In2AlPAs2(010) surface (Cm, monoclinic), film 4.2 angstroms in thickness by MACE-MPA-0 (machine-learned potential) => γ_surf 0.48 J/m²
ScGa3In2N6 (Pm, monoclinic) by RPBE => electron effective mass m* 0.26 m₀
zincblende CdSe (F-43m, cubic) by PBE+D4 => bulk elastic modulus 49 GPa [lab value: CdSe (P63mc): bulk modulus 53 GPa]
CdZnSSe (P3m1, trigonal), Ga atom occupying a Zn lattice site, on 1 of 9 sublattice sites by r2SCAN (remark: doubtful: the moment doesn't fit the electron count, so bands are partly filled on this k-mesh) => computed largest energy gap near the Fermi level 0.687 eV, computed energy of the lowest unoccupied state relative to the highest occupied state 0.000 eV [lab value: Cd0.5Zn0.5S0.5Se0.5 (wurtzite, P63mc): band gap 2.43 eV (film, 300 K, optical transmission)]
Ti3MoSi2C6(100) surface (C2, monoclinic), film 9.7 angstroms in thickness by r2SCAN+D3(BJ) (remark: doubtful: it includes the strain energy of another functional's geometry) => γ_surf 1.81 J/m²
ordered In0.5Ga0.5Se (P-3m1, trigonal), nanosheet, 3L by LDA (remark: doubtful) => ionisation energy 5.74 eV
MoTe4Br (P-1, triclinic), Cl atom occupying a Te lattice site (site 3 of 4), on 1 of 16 sublattice sites by PBE+D3(BJ) (remark: doubtful) => net spin magnetisation per cell 1 μB
ordered Si0.5Ge0.5 (Cm, monoclinic), neutral Ge monovacancy (site 3 of 5), 30-site supercell, μ_Si at the Si-rich limit by PBEsol => ΔEf 3.40 eV
PdTiMoS6 (Cm), sheet, 1 layer by PBE+D3(BJ) (remark: doubtful) => WF 5.64 eV
LaNi2P2(100) surface (I4/mmm, tetragonal), film 8.0 angstroms in thickness by PBEsol => N(E) within ~0.2 eV of EF 0.736 states/eV per atom
In2AlGaN4 (Pm, monoclinic) by MACE-MPA-0+D3(BJ) (machine-learned potential) => highest Γ-point phonon frequency of the simulation cell 703.4 1/cm, alloy formation enthalpy from the Pmn21 parent compounds InGaN2 and InAlN2 -1.164 meV/atom
Ti (P6/mmm, hexagonal), substitutional vanadium (11-fold site), on 1 of 36 sublattice sites by LDA => energy of substitution 0.35 eV
ZrCl4 (P2/c, monoclinic) by rev-vdW-DF2 (remark: doubtful: it includes the strain energy of another functional's geometry) => formation energy -1.98 eV/atom [lab value: formation enthalpy -230 kcal/mol (298 K)]
ZrSiC2 (P63mc), (11-20) surface, 6.6 Å film by PBE => E_vac − E_CBM 2.80 eV
Sb2Se3 (Pnma), sheet, 3 layers by PBE+D3(BJ) => ionisation energy 4.96 eV [lab value: Sb2Se3 (orthorhombic, Pbnm setting, Pnma): ionisation energy 5.13 eV ((100) face, XPS valence band edge and secondary electron cut-off)]
ZrSSe (P-6m2, hexagonal), neutral Se monovacancy, 24-site supercell, all Δμ = 0 relative to the elemental phases by PBE+D3(BJ) => ΔEf 2.15 eV
Ba2ZrTiO6 (Pmm2, orthorhombic), neutral antisite Zr on the Ti sublattice, supercell size: 40 atoms by HSE06 => computed largest energy gap near the Fermi level 4.008 eV, computed energy of the lowest unoccupied state relative to the highest occupied state 4.008 eV [lab value: undoped Ba2ZrTiO6 (alloy, Pm-3m): band gap 3.3 eV (diffuse reflectance)]
vacancy-ordered double perovskite Cs2PtBr6(110) surface, film 11.3 angstroms in thickness by PBEsol => computed band-gap energy 1.33 eV [lab value: bulk Cs2PtBr6 (Fm-3m): optical gap 1.88 eV (powder)]
ordered Al0.25Ga0.75Te, nanosheet by SCAN (remark: doubtful: it includes the strain energy of another functional's geometry) => mixing enthalpy ΔH_mix with respect to AlTe and GaTe in the same 2D structure -9.126 meV/atom
TiV3O8(010) surface (Immm, orthorhombic), film 9.7 angstroms in thickness by PBEsol => WF 5.66 eV
H4Pb2CuO4Cl2 (P4mm, tetragonal), neutral Pb monovacancy, supercell size: 26 atoms by PBE+U => net spin magnetisation per cell 0.000 μB, highest spin moment of any atom 0.000 μB
Mo2SSe3 (C2/m), sheet, 2 layers by PBE0@PBE => computed band-gap energy 2.22 eV
C (R-3m, rhombohedral), nanosheet, 2L by r2SCAN+rVV10 (remark: doubtful) => WF 4.30 eV [lab value: C (graphene): work function 4.5 eV (monolayer, neutral graphene)]
ordered Sc0.5Al0.5N (R-3m, rhombohedral), neutral antisite Al on the Sc sublattice, 28-site supercell, all Δμ = 0 relative to the elemental phases by MACE-MPA-0 (machine-learned potential) => ΔEf 1.65 eV